First-principles data

MACE-MPA-0 (machine-learned potential) gives HfTiSe2Te2 in P2/m (remark: without LO-TO splitting) a highest Γ-point phonon frequency of 227 cm-1.
PBE predicts that a two-dimensional structure of InGaSe2 has an ionisation energy of 5.9 eV.
LDA gives a two-dimensional structure of ZrVP2Cl2 a mean nearest-neighbor separation of 2.401 Å, a height difference Δz between the highest and lowest atoms of 3.115 Å, a unit cell dimension a of 3.368 Å, a length of lattice vector b of 5.909 Å and an average distance from the P site to its 3 nearest neighbors of 2.397 Å.
PBE gives BiAuPdSn in P3m1 an average volume per atom of 24 Å^3/atom.
rVV10 gives a two-dimensional structure of HfZrSe4 a theoretical Eg^dir of 0.354 eV.
SevenNet-l3i5 (machine-learned potential) predicts that NaMgSb in P4/nmm (-1.2% biaxial strain in the (001) plane) has a strain energy of 1.250 meV atom⁻¹ and a mean in-plane normal stress in the tension-positive convention of -0.611 GPa.
PBE+D3(BJ) gives ReWS2Se2 in P3m1 (at 3 GPa) a unit cell dimension a of 3.156 Å, a c-axis lattice parameter of 12.16 Å, a ρ of 9.376 g/cm^3, a mean nearest-neighbor separation of 2.434 Å, a shortest W–neighbor distance in the first coordination shell of 2.396 Å and a longest center-to-vertex distance in the W coordination polyhedron of 2.522 Å.
PBE predicts that bismuth arsenide in F-43m has an electronic DOS in a window of about ±0.2 eV centered on the Fermi energy of 0.469 states/eV per atom and a structural energy difference relative to the R3m form of 262.9 meV atom⁻¹.
PBE predicts that LiInPCl in P-6m2 has an average volume per atom of 27 Å^3/atom.
PBEsol gives AgBiS2 in P4/mmm an average volume per atom of 21 Å^3/atom. As measured, AgBiS2 (P-3m1) has a volume of 22.79 Å³/atom (diffraction).
WC gives Tl2CO in P3m1 a theoretical VBM–CBM gap of 0.0 eV.
vdW-DF2 predicts that hcp Sc in P63/mmc (remark: without LO-TO splitting) has a highest Γ-point phonon frequency of 216 cm-1. In the lab, it shows a highest zone-centre phonon of 230.5 cm⁻¹ (inelastic neutron scattering).